How well do first-principles methods describe BaW16O42(P2O7)2 (C2/m)?

Volume: calculated: r2SCAN+U 13.66 Å³/atom | lab: 13.48 Å³/atom (diffraction)